Compound, Symmetry, System, measured, Method, Result
cubic GeTe, Fm-3m, under 4 GPa, "GeTe (β, cubic, Fm-3m) at ambient pressure: density = 6.19 g/cm³; GeTe (β, rock-salt, Fm-3m) at ambient pressure: a = 6.01 Å (high-temperature phase, stable above 630-700 K)", r²SCAN, a 5.846 Å; calculated density 6.655 g/cm^3; average nearest-neighbor distance 2.923 Å; minimum first-shell distance around Ge 2.923 Å; longest Ge–X distance (X = first-shell neighbor) 2.923 Å; volumetric strain -6.301 %
Ag, Im-3m, +3.6% uniaxial strain along [001], unstrained Ag (Fm-3m): volume = 16.87 Å³/atom (diffraction), r²SCAN+D3(BJ), cell volume per atom 16.9 A^3/atom
TiW2O8, P-3m1, -, -, LDA+U, harmonic average of the effective mass of holes over crystal directions 3.610 m_e
Sr2AlNbO6, P4/mmm, -, -, r²SCAN, E_form -3.29 eV atom⁻¹